First-principles data

SevenNet-0 (machine-learned potential) gives AlN (uniaxially strained by -1.2% along [0001]) a V/N of 11 Å3/atom. In experiments on unstrained AlN (P63mc), the volume is 10.43 Å³/atom (diffraction).

DFT-PBE gives Pt3Cd3Ga2 [Pmm2] an average DOS within approximately ±0.2 eV of the Fermi level of 0.337 states/eV per atom.

MACE-MPA-0+D3(BJ) (machine-learned potential) predicts that Pb2TiSnO6 [Amm2] has an E_f of -2.1 eV/atom.

DFT-PBEsol predicts that LaH3 [Fm-3m] (remark: doubtful) has an average DOS within approximately ±0.2 eV of the Fermi level of 0.037 states/eV per atom.

LAK gives SnSi5C6 [P3m1] (remark: doubtful: it includes the strain energy of another functional's geometry) an E_f of 0.0 eV/atom.

DFT-PBE gives YNi2Si2 [I4/mmm] an average DOS within approximately ±0.2 eV of the Fermi level of 0.606 states/eV per atom.

LAK gives ordered Ta0.5Nb0.5O2 [P2_1/c] (remark: doubtful: it includes the strain energy of another functional's geometry) an E_f of -2.9 eV/atom.

DFT (LDA) gives HfNbW2O8 [C2/m] (remark: doubtful: it includes the strain energy of another functional's geometry) an E_f of -2.7 eV/atom.

DFT-r2SCAN predicts that Ni3Cu3Sn2 [R3m] (at 4.5 GPa) has an average DOS within approximately ±0.2 eV of the Fermi level of 0.420 states/eV per atom.

DFT-PBEsol predicts that KMoS2 [P-1] (uniaxially strained by -1% along [100]) has a V/N of 19 Å3/atom.

PW91 gives ZrMnCoAl [F-43m] a density of states at the Fermi level of 1.302 states/eV per atom, a Fermi velocity averaged over the Fermi surface of 1.408 10⁵ m/s, a spin polarisation near the Fermi level of -92.65 % and a largest on-site spin moment of 0.917 μB.

PET-MAD-S 1.6 (machine-learned potential) predicts that GeSc2Se2Te2 [R3m] has a V/N of 29 Å3/atom.

DFT-PBEsol predicts that CdZn5S6 [P3m1] (-1.5% isotropic strain within the (0001) plane) has a length of lattice vector a of 3.770 angstrom, a lattice parameter c of 19.17 angstrom, a density of 4.447 g/cm^3, a mean distance to the closest neighbouring atom of 2.325 angstrom, a min. Zn–1NN distance of 2.304 angstrom and a d_max from Zn to its first coordination shell of 2.318 angstrom.

HSE03 predicts that FeGeO3 [C2/c] (+1.5% isotropic strain within the (001) plane) has a net magnetization of 0.8 μB per atom.

DFT (LDA) predicts that CrSBr [Pmmn] has a V/N of 21 Å3/atom.

DFT (LDA) gives ReSTe [P-6m2] (at 6 GPa) an average DOS within approximately ±0.2 eV of the Fermi level of 0.820 states/eV per atom and a largest on-site spin moment of 0.000 μB.